Cd₂OFCl (No. 67) | SevenNet-l3i5 (machine-learned potential) | atomic volume 24.1 Å³ per atom
TiMoN (No. 156) | PET-OMat-S (machine-learned potential) | atomic volume 12.3 Å³ per atom
BaSc₂ZrO₆ (No. 123) | SevenNet-0+D3(BJ) (machine-learned potential) | atomic volume 13.0 Å³ per atom
MgCdZn₂O₄ (No. 1) | SevenNet-0 (machine-learned potential) | atomic volume 14.1 Å³ per atom
YSc₂N₃ (No. 123), +1.5% (100) biaxial strain | PET-MAD-S 1.6 (machine-learned potential) | atomic volume 12.8 Å³ per atom
LaPd₂Ge₂ (No. 139), uniaxially strained by +3% along [100] | GGA-PBEsol | atomic volume 19.2 Å³ per atom
NbSi₄C₅ (No. 119) | GGA-PBE | atomic volume 11.3 Å³ per atom
β-Si3N4 (P63/m) | SevenNet-0+D3(BJ) (machine-learned potential) | atomic volume 10.5 Å³ per atom; vs observed: volume = 10.39 Å³/atom (150 K, diffraction)
GeWO5 (I4mm) | DFT-LDA | atomic volume 16.0 Å³ per atom
InAuO (No. 67), at 6 GPa | PET-MAD-S 1.6 (machine-learned potential) | atomic volume 17.9 Å³ per atom
HfZr₄N₅ (No. 87) | PET-MAD-S 1.6 (machine-learned potential) | atomic volume 12.1 Å³ per atom
WMoS₂Se₂ (No. 6), +1% (001) biaxial strain | r2SCAN+D3(BJ) | atomic volume 19.5 Å³ per atom
GePbCSn (No. 156) | GGA-PBEsol | atomic volume 21.7 Å³ per atom
SnGe₃Te₄ (No. 8), -1% (001) biaxial strain | GGA-PBEsol (remark: doubtful: this method may have relaxed the cell to another structure than the given one) | atomic volume 27.0 Å³ per atom
hexagonal gallium monophosphide | AM05 | atomic volume 20.1 Å³ per atom; vs observed: GaP (F-43m): volume = 20.24 Å³/atom (diffraction)
SiGe (No. 164) | GGA-PBEsol | atomic volume 21.4 Å³ per atom
PbSi₂ (No. 156) | PET-OMat-S (machine-learned potential) | atomic volume 26.3 Å³ per atom
Sr₂BiFeO₆ (No. 225) | AM05 (remark: not the ground state; doubtful) | atomic volume 13.4 Å³ per atom
Co₃Fe (No. 12) | GGA-PBEsol | atomic volume 10.6 Å³ per atom
Pb₄S₃Se (No. 166), -1.5% (0001) biaxial strain | GGA-PBEsol | atomic volume 26.0 Å³ per atom
Li₂Pb₂Mg₂O₅ (No. 164) | GGA-PBE | atomic volume 12.2 Å³ per atom
InGa₂P₂As (No. 44), uniaxially strained by +1.2% along [100] | GFN1-xTB (tight binding) | atomic volume 23.9 Å³ per atom
MnFePd₃Ni₃ (No. 115) | GGA-PBEsol | atomic volume 12.5 Å³ per atom
InGaN₂ (No. 156), +0.5% (101̄0) biaxial strain | GGA-PBE | atomic volume 14.0 Å³ per atom